{"formula": "Hf3TaSe8", "case": "two-dimensional crystal", "xc": "DFT-PBEsol", "E_f [eV atom⁻¹]": -1.2}
{"formula": "wurtzite InN", "sg": "P63mc", "case": "-3% biaxial strain in the (10-10) plane, other dimensions held", "xc": "GFN1-xTB (tight binding)", "energy difference ΔE with respect to the unstrained lattice [meV atom⁻¹]": 18.57, "mean in-plane stress (negative in compression) [GPa]": -6.088}
{"formula": "perovskite ETO", "sg": "Pm-3m, No. 221", "xc": "SCAN", "net magnetization [Bohr magnetons per atom]": 1.4, "measured": "EuTiO3 (perovskite, slightly tetragonal at low temperature, I4/mcm): saturation moment per atom = 1.346 μB (powder, SQUID magnetometry)"}
{"formula": "Al4Se3S", "sg": "P3m1, No. 156", "xc": "PET-OMat-S+D3(BJ) (machine-learned potential)", "remark": "without LO-TO splitting", "highest optical phonon frequency at Γ [cm⁻¹]": 463}
{"formula": "HfTiSnSiO8", "sg": "I-4m2, No. 119", "case": "at 8 GPa", "xc": "DFT-PBEsol", "calculated min. direct gap [eV]": 3.035}
{"formula": "LaFe2BiO6", "sg": "R32", "xc": "CHGNet 0.3.0 (machine-learned potential)", "bulk modulus [GPa]": 128}
{"formula": "Ag2PdSn", "sg": "Pm, No. 6", "case": "under biaxial strain of +2% in the (001) plane", "xc": "DFT-PBE", "electronic density of states near the Fermi level (within about 0.2 eV) [states/eV per atom]": 0.400, "energy difference ΔE with respect to the unstrained lattice [meV atom⁻¹]": 5.372, "mean in-plane stress (negative in compression) [GPa]": 2.370}
{"formula": "NaPb3", "sg": "P4/mmm, No. 123", "case": "(110)-plane biaxial strain: -2.25%, cell clamped out of plane", "xc": "DFT-r2SCAN", "⟨dNN⟩ [Å]": 3.340, "smallest first-neighbour distance of sodium [Å]": 3.340, "distance from sodium to the furthest atom in its first coordination sphere [Å]": 3.420}
{"formula": "CoNiO2", "sg": "P2/m", "case": "+0.8% biaxial strain in the (100) plane", "xc": "DFT-PBE", "largest local spin magnetic moment μ_spin [μB]": 2.410, "energy difference ΔE with respect to the unstrained lattice [meV atom⁻¹]": 0.741, "mean in-plane stress (negative in compression) [GPa]": 1.867}
{"formula": "NaO4I", "sg": "I4_1/a, No. 88", "xc": "DFT (LDA)", "calculated Eg [eV]": 1.7}
{"formula": "ScGaP2O8", "sg": "P-4, No. 81", "case": "(001)-plane biaxial strain: +2%, cell clamped out of plane", "xc": "DFT-r2SCAN", "energy difference ΔE with respect to the unstrained lattice [meV atom⁻¹]": 1.371, "mean in-plane stress (negative in compression) [GPa]": 0.634}
{"formula": "NaBeAs", "sg": "P6_3/mmc, No. 194", "case": "relaxed from P63/mmc", "xc": "DFT-PBE", "calculated min. direct gap [eV]": 1.337}
{"formula": "Mg2SnGeN4", "sg": "Pc", "case": "+0.75% biaxial strain in the (100) plane", "xc": "mBJ", "average electron effective mass [m₀]": 0.29}
{"formula": "GeSi2O6", "sg": "C2, No. 5", "case": "-1.6% [001] uniaxial strain", "xc": "rigid-ion Morse (force field)", "volume per atom [A^3/atom]": 14}
{"formula": "B2 cobalt aluminide", "sg": "Pm-3m, No. 221", "case": "in the CoFe lattice", "xc": "LDA (VWN)", "calculated Eg [eV]": 0.0, "measured": "unstrained CoAl (Pm-3m): band gap = 0 eV (metallic, no gap)"}
{"formula": "CdAs", "sg": "Fm-3m, No. 225", "xc": "PET-MAD-S 1.6 (machine-learned potential)", "volume per atom [A^3/atom]": 22}
{"formula": "Ge3Sc2Se3Te3", "sg": "C2/m, No. 12", "xc": "DFT-r2SCAN", "remark": "doubtful", "direction-averaged hole mass mh (harmonic mean) [m₀]": 0.339}
{"formula": "Ta2W2Mo3", "sg": "C2/m, No. 12", "case": "under biaxial strain of -2.4% in the (001) plane", "xc": "DFT-r2SCAN", "distance from tantalum to the furthest atom in its first coordination sphere [Å]": 2.866, "perpendicular strain ε⊥ along the (001) normal [%]": 3.083}
{"formula": "SZO", "sg": "P4mm, No. 99", "xc": "DFT-PBEsol", "volume per atom [A^3/atom]": 14, "measured": "SrZrO3 (Pnma): volume = 13.79 Å³/atom (diffraction)"}
{"formula": "rock-salt magnesium oxide", "case": "under biaxial strain of +1.6% in the (001) plane", "xc": "GLLB-SC", "direction-averaged hole mass mh (harmonic mean) [m₀]": 1.059}
{"formula": "TlNaPb2I6", "sg": "P4/mmm", "xc": "DFT-PBE", "average electron effective mass [m₀]": 0.15}
{"formula": "CsAu3AsCl", "sg": "P3m1", "xc": "DFT-PBEsol", "remark": "doubtful: it includes the strain energy of another functional's geometry", "E_f [eV atom⁻¹]": -0.3}
{"formula": "WMo3Te8", "sg": "Imm2", "xc": "DFT (LDA)", "remark": "doubtful: it includes the strain energy of another functional's geometry", "E_f [eV atom⁻¹]": -0.1}
{"formula": "InAlSb2", "sg": "P-4m2, No. 115", "case": "at 2 GPa", "xc": "DFT-PBE", "volume per atom [A^3/atom]": 32}